Computed values

According to HSE06 hybrid DFT, palladium phosphide sulfide (PdPS) (space group #60) has a calculated smallest direct gap of 1.97 eV and a calculated band gap including spin-orbit coupling of 1.80 eV. Experiment gives it a band gap of 1.4 eV (single crystal, 300 to 450 K, thermal gap, twice the activation energy, resistivity vs temperature) and a band gap of 1.45 eV.
At the r2SCAN meta-GGA level, Zr2Nb2Pd (space group #139) shows a Zr 4d partial density of states at the Fermi level per eV per Zr atom of 0.83, a Nb 4d partial density of states at the Fermi level per eV per Nb atom of 0.91 and a Pd 4d partial density of states at the Fermi level per eV per Pd atom of 0.16.
At the r2SCAN meta-GGA level, 155Gd Mössbauer spectroscopy of GdRuO4 (space group #15) shows a δ(Gd) relative to the SmPd3 source of 0.54 mm/s, a Gd quadrupole coupling constant of -8.16 mm/s, an electric field gradient V_zz at Gd of -18.5 ×10²¹ V/m² and a Gd-site field-gradient asymmetry parameter of 0.07.
At the r2SCAN meta-GGA level, La4YAg5 (space group P4/mmm) shows a N(E_F) of 0.74 per eV per atom.